rock-salt HfC (Fm-3m) by GGA-PBEsol → cell volume per atom 12.2 Å³/atom
Hf2Pd (I4/mmm), -0.5% biaxial strain in the (001) plane by GGA-PBE → cell volume per atom 19.5 Å³/atom; vs observed: unstrained Hf2Pd (I4/mmm): volume = 19.48 Å³/atom (diffraction)
MgCdS$_{2}$ (P3m1), +1.5% strain applied along the [0001] axis by GGA-PBEsol → ΔE vs. the undeformed cell 0.957 meV per atom, uniaxial normal stress (compression negative) 0.957 GPa
Hf2CN (P-6m2) by GGA-PBE (remark: doubtful: it includes the strain energy of another functional's geometry) → formation energy per atom -1.19 eV atom⁻¹
alpha-GeTe (R3m), -1% biaxial strain in the (0001) plane by GGA-PBEsol → calculated bandgap 0.24 eV; vs observed: unstrained GeTe (R3m): optical gap = 0.5 eV
perovskite barium stannate, under an applied pressure of 5 GPa by GGA-PBEsol (remark: without LO-TO splitting) → highest-frequency Γ mode without LO–TO splitting 657 cm⁻¹; vs observed: BaSnO3 (cubic perovskite, Pm-3m): highest zone-centre phonon = 723 cm⁻¹ (single crystal, LO3 mode, flux-grown, far-IR spectroscopy)
Sr2AsBr (R-3m) by GLLB-SC → calculated bandgap 3.05 eV
CaAl2Si2-type BaMg$_{2}$As$_{2}$ (P-3m1) by DFT-LDA → cell volume per atom 25.7 Å³/atom
zinc blende beryllium sulfide (F-43m), +0.5% strain applied along the [110] axis by PET-OMAD-S (machine-learned potential) → ΔE vs. the undeformed cell 0.156 meV per atom, uniaxial normal stress (compression negative) 0.750 GPa
Rh2CuAl (P4/mmm) by DFT-LDA → formation energy per atom -0.52 eV atom⁻¹
antifluorite Rb2S (Fm-3m), +1.6% biaxial strain in the (001) plane by GGA-PBEsol → calculated min. direct gap 2.379 eV
CaCu5 (P6/mmm) by PET-OMAD-S (machine-learned potential) → elastic modulus C$_{44}$ 47.62 GPa, VRH Poisson's ratio 0.304, speed of sound (longitudinal, polycrystalline) 4.799 km/s, polycrystalline transverse sound velocity 2.548 km/s, Debye temperature from elastic constants 347.8 K